Simulation summary

We ran PBE on YNbO4 [P-4m2, No. 115] and found that its volume is 11.7 Å³/atom. In experiments on YNbO4 (C2/c), the volume is 12.22 Å³/atom (diffraction).